PBE+U gives orthorhombic aluminum tungstate a computed Eg of 4.58 eV.
B3LYP predicts that DyVO4 in I41/amd (on the r2SCAN structure) (remark: 4f levels left out) has a computed Eg of 4.77 eV. In experiments on DyVO4 (I41/amd), the band gap is 3.65 eV (powder, diffuse reflectance).
MS2 predicts that In(OH)3 in R-3 has a computed Eg of 3.02 eV. Experimentally, In(OH)3 (cubic, Im-3) has a band gap of 4.99 eV (powder, UV-vis diffuse reflectance).
PBE0 predicts that Pb3BiV3O12 in Cc (on the r2SCAN structure) has a computed Eg of 4.44 eV.
B3LYP gives chalcopyrite ZnGeP2 in I-42d (on the r2SCAN structure) a computed Eg of 2.39 eV. Measurements on it find a band gap of 2.2 eV.
r2SCANh gives wurtzite indium nitride in P63mc a computed Eg of 0.62 eV. In experiments on it, the band gap is 0.7 eV (300 K, direct).
HSE06+D3 gives vacancy-ordered double perovskite rubidium hexabromotellurate in Fm-3m a computed Eg of 2.41 eV. When it is measured, the optical gap is 2.07 eV (powder, UV-visible absorption edge).
DD-RSH-CAM with spin-orbit coupling predicts that monoclinic copper germanium sulfide (r2SCAN-optimized structure) has a computed Eg of 1.49 eV. Experiment gives it a band gap of 1.59 eV (exciton photoluminescence).
revPBE gives BaMn2Sb2 in I4/mmm a computed Eg of 0.27 eV. Experiment gives it a band gap of 0.41 eV (tetragonal ThCr2Si2-type, four-probe electrical resistivity).
DD-RSH-CAM with spin-orbit coupling predicts that Ca2Ge in Pnma (on the r2SCAN structure) has a computed Eg of 0.68 eV.
B3LYP predicts that RTP (rubidium titanyl phosphate) has a computed Eg of 5.10 eV. Experimentally, RbTiO(PO4) (Pna21) has an optical gap of 3.22 eV (along c, polarized transmission).
LC-ωPBE gives rock-salt potassium bromide (using the r2SCAN-rVV10 relaxed structure) a computed Eg of 10.81 eV. In experiments on it, the band gap is 7.6 eV.